DFT results

We ran PET-OMAD-S (machine-learned potential) on AlCdRh2 (space group Fm-3m, No. 225) (at the lattice parameters of CdRh2In) (remark: without LO-TO splitting) and found that its top optical phonon is 211 cm⁻¹.

When AuSbSr2 (space group Fm-3m, No. 225) is calculated with r2SCAN meta-GGA (remark: without LO-TO splitting), the top optical phonon is 119 cm⁻¹.

When As4OS3 (space group P1, No. 1) ((001)-plane biaxial strain: +1.5%) is calculated with PET-OMAD-S+D3(BJ) (machine-learned potential) (remark: without LO-TO splitting), the top optical phonon is 500 cm⁻¹.

We ran r2SCAN meta-GGA on SiSn (space group P63mc, No. 186) (remark: without LO-TO splitting) and found that its top optical phonon is 353 cm⁻¹.

We ran DFT (PBEsol) on MgPZr3 (space group Pm-3m, No. 221) (remark: without LO-TO splitting) and found that its top optical phonon is 510 cm⁻¹.

When gamma-GeTe (space group Pnma) (+1% biaxial strain in the (001) plane) is calculated with r2SCAN+rVV10 (remark: without LO-TO splitting), the top optical phonon is 159 cm⁻¹. In experiments on unstrained GeTe (rhombohedral ferroelectric, R3m), the highest zone-centre phonon is 127 cm⁻¹ (Raman scattering).

When SnGeSi (space group P3m1) (+1% biaxial strain in the (0001) plane) is calculated with r2SCAN meta-GGA (remark: without LO-TO splitting), the top optical phonon is 452 cm⁻¹.

We ran DFT (PBEsol) on Cu2GaInTe4 (space group I-42m, No. 121) ((001)-plane biaxial strain: +1.5%) (remark: without LO-TO splitting) and found that its top optical phonon is 208 cm⁻¹.

When As2Ca2GePd4Si (space group Amm2, No. 38) is calculated with r2SCAN meta-GGA (remark: without LO-TO splitting), the top optical phonon is 343 cm⁻¹.

We ran rVV10 on S3Se3Sn2V (space group R3, No. 146) ((0001)-plane biaxial strain: -1.2%) (remark: without LO-TO splitting) and found that its top optical phonon is 352 cm⁻¹.

When Cd4SSeTe2 (space group P3m1, No. 156) is calculated with DFT (PBEsol) (remark: without LO-TO splitting), the top optical phonon is 265 cm⁻¹.

We ran r2SCAN meta-GGA on As2AuGe (space group C2/m, No. 12) ((010)-plane biaxial strain: +0.75%) (remark: without LO-TO splitting) and found that its top optical phonon is 257 cm⁻¹.

When D022 Ni3W is calculated with SevenNet-l3i5 (machine-learned potential) (remark: without LO-TO splitting), the top optical phonon is 241 cm⁻¹.

We ran DFT (PBEsol) on CuFSbSr (space group P4/nmm, No. 129) (remark: without LO-TO splitting) and found that its top optical phonon is 305 cm⁻¹.

When AlB3P2Sb2 (space group Cmm2, No. 35) (P = 6 GPa) is calculated with r2SCAN meta-GGA (remark: without LO-TO splitting), the top optical phonon is 656 cm⁻¹.

We ran DFT (PBEsol) on Zn3Al (space group P-6m2) (remark: without LO-TO splitting) and found that its top optical phonon is 190 cm⁻¹.

When Nb4CN3 (space group Pmm2) is calculated with MACE-MPA-0 (machine-learned potential) (remark: without LO-TO splitting), the top optical phonon is 580 cm⁻¹.

When chalcopyrite BCuS2 (biaxially strained by +3% in the (110) plane, cell otherwise fixed) is calculated with r2SCAN meta-GGA (remark: without LO-TO splitting), the top optical phonon is 620 cm⁻¹.

We ran PET-OMAD-S (machine-learned potential) on CdHg4Te5 (space group I-4, No. 82) (remark: without LO-TO splitting) and found that its top optical phonon is 147 cm⁻¹. When Hg0.8Cd0.2Te (alloy, F-43m) is measured, the highest zone-centre phonon is 152 cm⁻¹ (film, 300 K, far-infrared reflectivity).

When PbCu2SiSe2Te2 (space group C2) is calculated with r2SCAN meta-GGA (remark: without LO-TO splitting), the top optical phonon is 383 cm⁻¹.

We ran DFT (PBEsol) on GeTa (space group Fm-3m, No. 225) (remark: without LO-TO splitting) and found that its top optical phonon is 244 cm⁻¹.

When CsInS2 (space group R-3m, No. 166) is calculated with vdW-DF2 (remark: without LO-TO splitting), the top optical phonon is 247 cm⁻¹.

We ran N12 on HgMgS2 (space group R3m, No. 160) (remark: without LO-TO splitting) and found that its top optical phonon is 324 cm⁻¹.

We ran rVV10 on CoI3 (space group R-3) (at 4.5 GPa) (remark: without LO-TO splitting) and found that its top optical phonon is 235 cm⁻¹.